Computed values

compound  symmetry  system  method  V/N [A^3/atom]  observed
In3AlN3Sb  #6  -  PBEsol  17  -
MgVAsO6  #8  +0.75% strain applied along the [001] axis  PBEsol  12  -
TlGaTi2S6  Pmm2  -1% uniaxial strain along [100]  PBEsol  23  -
romarchite (tin monoxide)  -  -3.6% biaxial strain parallel to (001)  PBE+D3(BJ)  17  unstrained SnO (P4/nmm): volume = 17.48 Å³/atom (diffraction)
Sn3GeSi2N8  #6  +1% strain applied along the [001] axis  SevenNet-0 (machine-learned potential)  14  -
Sn4Ge2Se3Te3  #10  -  LDA  27  -
CdSnSTe  #123  at p = 4 GPa  r2SCAN  25  -
FeCoNi2B4  #6  -  PBE  8  -
TiWN  #8  -1.5% biaxial strain parallel to (001)  AM05  12  -
Pb2HfSnO6  #25  +2% biaxial strain parallel to (010)  PBE  15  -
Ni4Pb2O9F2  #12  -  PBE+U  12  -
cesium-I  -  -1.6% strain applied along the [001] axis  r2SCAN  123  unstrained Cs (Im-3m): volume = 110.45 Å³/atom (5 K, diffraction)
MgCdS2  R-3m  at 4 GPa  r2SCAN  18  -
Ga2AlBN4  #156  -  PET-OMAD-S (machine-learned potential)  10  -
SnSi6C3  #8  at p = 3 GPa  GFN1-xTB (tight binding)  14  -
Ge2BiSbTe5  #160  -  rev-vdW-DF2  31  -